DFT results

formula & space group & system & method & remark & result & measured \\
\hline
rock-salt yttrium(III) nitride & Fm$\bar{3}$m & - & PET-MAD-S 1.6 (machine-learned potential) & - & shear modulus (Hill average) 120.5 GPa; Young's modulus (Hill average) 284.8 GPa; elastic constant C11 309.0 GPa; elastic constant C12 68.82 GPa; elastic constant C44 120.8 GPa; Poisson's ratio (Hill average) 0.181 & - \\
HfReSi & P31m & - & vdW-DF-cx & - & density of states within about 0.4 eV of the Fermi level 0.284 states/eV per atom & - \\
Li$_4$Zn$_4$AsP$_3$ & P$\bar{4}$3m & - & r2SCAN & - & static dielectric constant 15 & - \\
LaPt$_2$Zn & P6$_3$/mmc & - & PET-MAD-S 1.6 (machine-learned potential) & - & formation energy -1.0 eV/atom & - \\
magnesium silicon nitride & R$\bar{3}$m & - & HSE06@PBE & - & computed smallest direct gap 6.729 eV & MgSiN2 (Pna21): smallest direct gap 6.35 eV (film, optical transmittance) \\
Y$_8$Bi$_3$SbS$_6$ & P$\bar{6}$m2 & - & r2SCAN & doubtful: it includes the strain energy of another functional's geometry & formation energy -1.7 eV/atom & - \\
Ru$_2$CuAl & Pmn2$_1$ & - & PBE & - & density of states within about 0.4 eV of the Fermi level 0.993 states/eV per atom & - \\
V2HfSi & Fm-3m & neutral Hf-on-V antisite, 32-atom cell & PBEsol & doubtful: the average over energy may be far from the value at the Fermi level itself, and can even change the other way & density of states within about 0.4 eV of the Fermi level 1.139 states/eV per atom & - \\
MgZn$_5$S$_3$Te$_3$ & Pm & - & r2SCAN & - & lattice constant a 7.125 Å; lattice constant b 4.114 Å; lattice constant c 9.995 Å & - \\
beta-ZnP2 & P21/c & Ag substituting for Zn (site 1 of 2), 12.5% Ag & PBE & - & computed widest gap near the Fermi level 0.721 eV; computed gap between filled and empty levels 0.000 eV & undoped ZnP2 (black modification (type 2), P21/c): band gap 1.6 eV (single crystal, 2 K, from D exciton series, E perpendicular to c) \\
NaLiAl$_2$Si$_4$O$_{12}$ & C2 & - & SevenNet-0 (machine-learned potential) & - & shear modulus (Hill average) 72.36 GPa; Young's modulus (Hill average) 180.8 GPa; highest zone-centre vibration of the computed cell 1053 cm⁻¹; energy of mixing from NaAlSi2O6 and LiAlSi2O6 in the C2/c structure 5.314 meV/atom; Poisson's ratio (Hill average) 0.249; longitudinal speed of sound in a polycrystal 8.305 km/s & - \\
Sc$_2$In & - & (10$\bar{1}$0)-oriented slab, ~9 Å thick & LDA & - & density of states within about 0.2 eV of the Fermi level 1.049 states/eV per atom & - \\
(100)-oriented WRuN surface & P4/nmm & film 7.1 angstroms in thickness & PBE & - & mean distance to the nearest neighbour 2.202 Å; distance between the film's outermost nuclei 5.726 Å; shortest distance between two atoms 2.023 Å & - \\
(010)-oriented NbW surface & Cmmm & film 11.4 angstroms in thickness & PBE & - & density of states within about 0.2 eV of the Fermi level 0.889 states/eV per atom & - \\
zinc-blende gallium bismide & F$\bar{4}$3m & - & PET-MAD-S 1.6 (machine-learned potential) & - & volume 32 Å³/atom & - \\
Ti$_4$TeS$_3$ & P$\bar{6}$m2 & neutral carbon at an interstitial site (C$_\text{i}$), 32 atoms per supercell & PBE & - & largest shift of a host atom 0.800 Å & - \\
TiWRuCu & P4mm & (110) surface, 4.4 Å film & PBEsol & - & surface energy 2.1 J/m2 & - \\
SnGe$_3$Si$_2$N$_8$ & Pm & neutral nitrogen monovacancy (V$_\text{N}$) (site 8 of 8), 28 atoms per supercell & PBEsol & doubtful & net spin moment of the cell 0.281 μB; largest spin moment on one atom 0.014 μB & - \\
β-YPS & C2/m & neutral interstitial yttrium (Y$_\text{i}$), supercell size: 33 atoms, reference: pure elements & MACE-MPA-0 (machine-learned potential) & - & formation energy 3.4 eV & - \\
zinc tin diphosphide & P$\bar{4}$m2 & tellurium-on-phosphorus substitution (Te$_\text{P}$), 1 out of 16 & r2SCAN+D3(BJ) & - & substitution energy 1.0 eV & - \\
(001)-oriented rock-salt burnt lime surface & - & film 11.9 angstroms in thickness & PBE+D3(BJ) & - & ionization energy 3.6 eV & - \\
Ga$_3$YN$_4$ & P$\bar{4}$3m & cadmium-on-yttrium substitution (Cd$_\text{Y}$), 1 out of 4 & TASK & - & net spin moment of the cell 1 μB; largest spin moment on one atom 0.082 μB & - \\
LiYCu$_4$ & F$\bar{4}$3m & neutral oxygen at an interstitial site (O$_\text{i}$), supercell size: 24 atoms, reference: pure elements & PBEsol & - & formation energy -2.9 eV & - \\
(11$\bar{2}$0)-oriented Y$_2$Pt$_2$BiSb surface & R3m & film 4.7 angstroms in thickness & PBE & - & surface energy 1.0 J/m2 & - \\
SrSnP & P4/nmm & (100) surface, 8.6 Å film & PBEsol & - & surface energy 0.8 J/m2 & - \\
palmierite-type Sr$_3$P$_2$O$_8$ & - & neutral strontium monovacancy (V$_\text{Sr}$) (6-fold site), supercell size: 52 atoms, reference: pure elements & SevenNet-0 (machine-learned potential) & - & formation energy 9.3 eV & - \\
Al$_5$BN$_6$ & P$\bar{6}$2m & - & vdW-DF-C09 & doubtful: it includes the strain energy of another functional's geometry & energy of mixing from BN and AlN in the P-6m2 structure 137.5 meV/atom & - \\
(10$\bar{1}$0)-oriented manganese bismuthide surface & P6$_3$/mmc & film 11.0 angstroms in thickness & PBEsol & - & net magnetic moment 1.7 μB/atom & - \\
hafnium titanate & P$\bar{4}$2$_1$m & - & TPSS & - & computed widest gap near the Fermi level 2.372 eV; computed gap between filled and empty levels 2.372 eV & HfTiO4 (orthorhombic, Pbcn): optical gap 3.42 eV (film, as deposited, indirect allowed transition, XPS Hf:Ti 0.48:0.52, optical absorption) \\
tin(IV) oxide & - & (010)-oriented slab, ~12 Å thick & PBE & - & lattice constant a 4.778 Å; lattice constant b 5.293 Å; mean distance to the nearest neighbour 2.038 Å; height between the outermost atoms 10.60 Å & - \\
(110)-oriented niobium(III) nitride surface & I4$_1$md & film 17.5 angstroms in thickness & r2SCAN+D3(BJ)-ATM & - & ionization energy 2.9 eV & - \\
sodium cuprate(III) & C2/m & (100) face, film 5.7 angstroms in thickness & PBE+U & - & electron affinity 5.1 eV & - \\